First-principles data

When Cu2AuZn5 (space group I4/mmm) (at the lattice parameters of Pd5AuCu2) is calculated with WC, the theoretical band gap is 0.0 eV. When ZnCdMg4O6 (space group P2/m) is calculated with PBEsol+D3(BJ), the hole mass (harmonic mean over directions) is 1.070 m_e. When MnC2N2SeS (space group Cm) is calculated with r2SCAN meta-GGA (remark: not the ground state; doubtful: it includes the strain energy of another functional's geometry), the formation energy is -0.1 eV/atom. We ran r2SCAN meta-GGA on Al2Ca2S5 (space group Ima2) (remark: without LO-TO splitting) and found that its highest zone-center phonon frequency is 459 cm-1. When Al2Ga2In3Sb7 (space group I-4m2) is calculated with r2SCAN meta-GGA, the hole mass (harmonic mean over directions) is 0.086 m_e. We ran r2SCAN meta-GGA on lanthanum indate (space group P6_3/mmc) (remark: without LO-TO splitting) and found that its highest zone-center phonon frequency is 636 cm-1. In experiments on GdNiO3 (Pnma), the saturation moment per atom is 1.5 μB (powder, in a saturating field, 2 K, magnetization to 14 T). We ran PBEsol+U on gadolinium nickelate (space group R-3c) and found that its net magnetic moment is 1.6 μB/atom. In the lab, InTe (I4/mcm) shows a band gap of 0.22 eV (polycrystal, optical absorption). When InTe (space group R-3m) is calculated with r²SCAN+D3(BJ), the theoretical smallest direct gap is 0.696 eV.